DFT results

| compound | space group | system | lab value | method | result |
|---|---|---|---|---|---|
| double perovskite barium magnesium tungstate | - | - | - | r²SCAN | ΔEf -3.01 eV/atom |
| AgIrS₂ | R3̄m | - | - | HSE | calculated Eg^dir 2.13 eV |
| Ag₂Sc | I4/mmm | - | - | r2SCAN+rVV10 | ΔEf -0.29 eV/atom |
| B3 beryllium telluride (110) surface | - | atoms: as cut | - | r2SCAN+rVV10 | semilocal ionization energy 5.06 eV; electron affinity (semilocal DFT) 2.75 eV |
| NbSe₅ (010) surface | Cmcm | - | - | r2SCAN+rVV10 | E_surf 0.15 J/m^2 |
| Ba₂Hf₇O₁₆ | R3̄ | - | - | HSE | calculated Eg^dir 5.95 eV |
| CuRhTe₄ (100) surface | P2₁/c | - | - | r²SCAN | E_vac − EF 4.49 eV |
| BSe | R-3m | - | - | r²SCAN | shear modulus G 31 GPa; modulus of elasticity in tension 72 GPa |
| CuTi₃ | P4/mmm | - | volume 15.53 Å³/atom (diffraction) | r²SCAN | atomic volume 15.7 Å3/atom |
| Cu₆O₈Zn (110) surface | Fm3̄m | - | - | r²SCAN | E_vac − EF 5.61 eV |
| CuHfSi₂ (112) surface | P4/nmm | - | - | r²SCAN | E_vac − EF 4.47 eV |
| GeSe₄Sr₂ (101̄) surface | P2₁/m | - | - | r2SCAN+rVV10 | E_surf 0.38 J/m^2 |